Computed values

- Zr2PdSi2 (space group Immm): PBEsol volume 16.6 A^3/atom
- BaIn2Sr (space group R3m, no. 160): PBEsol volume 37.1 A^3/atom
- Ba2CaRuSe6 (space group I4/m, no. 87), -2.4% (001) biaxial strain: r2SCAN volume 26.7 A^3/atom
- beta-chromium heminitride (space group P-31m, no. 162): r2SCAN volume 9.5 A^3/atom; vs experiment: volume 9.97 Å³/atom (diffraction)
- BPd2 (space group P63/mmc, no. 194): r2SCAN volume 12.5 A^3/atom; vs experiment: BPd2 (Pnnm): volume 12.47 Å³/atom (diffraction)
- AsN5Sc6 (space group P31m, no. 157), -0.5% (0001) biaxial strain: PET-MAD-S 1.6 (machine-learned potential) volume 15.8 A^3/atom
- Fr2I3K (space group P-3m1, no. 164), 17% unlike-species pairs, P-3m1 ordering: PET-MAD-S 1.6+D3(BJ) (machine-learned potential) volume 53.8 A^3/atom
- hydrogen chloride (space group Pnma, no. 62), P = 3 GPa: SevenNet-0+D3(BJ) (machine-learned potential) volume 15.1 A^3/atom; vs experiment: HCl (Cmc21) at ambient pressure: volume 19.77 Å³/atom (diffraction)
- FeNiSn (space group F-43m, no. 216): WC volume 16.0 A^3/atom
- Ca2Co3Cd (space group R-3m): r2SCAN+rVV10 volume 17.7 A^3/atom
- Fe2Rh3Pt2Ni (space group Pmm2): PBEsol volume 13.0 A^3/atom
- CuTe2V (space group P21/m, no. 11): PBEsol volume 21.7 A^3/atom